DFT results

r²SCAN+U predicts that orthorhombic CoFe2O4 (Imma, no. 74) has an E_form of -1.60 eV per atom. In experiments on CoFe2O4 (Fd-3m), the formation enthalpy is -1089 kJ/mol (298 K, Kubaschewski's thermochemical tables).

r²SCAN+rVV10 gives rhombohedral MgIn2Se2S2 (R-3m, no. 166) an E_form of -0.99 eV per atom.

r2SCAN meta-GGA predicts that orthorhombic V3C2 (Immm, no. 71) has an E_form of -0.59 eV per atom.

r2SCAN meta-GGA predicts that Heusler Co2TiGe has an E_form of -0.50 eV per atom. Measurements on Co2TiGe (Fm-3m) find a formation enthalpy of -237 kJ/mol, or -0.615 eV per atom (give or take 0.039, at 298 K, by direct synthesis calorimetry).

HSEsol predicts that orthorhombic RbNaPbO3 (Cmcm, no. 63) has an E_form of -1.24 eV per atom.

r²SCAN+rVV10 gives Bi2GeO5 (Cmc21) an E_form of -1.59 eV per atom.

r2SCAN meta-GGA predicts that tetragonal Ag4HfTe4 (I-42m, no. 121) has an E_form of -0.37 eV per atom.

r2SCAN meta-GGA predicts that rhombohedral MgZrO3 (R3c, no. 161) has an E_form of -3.39 eV per atom.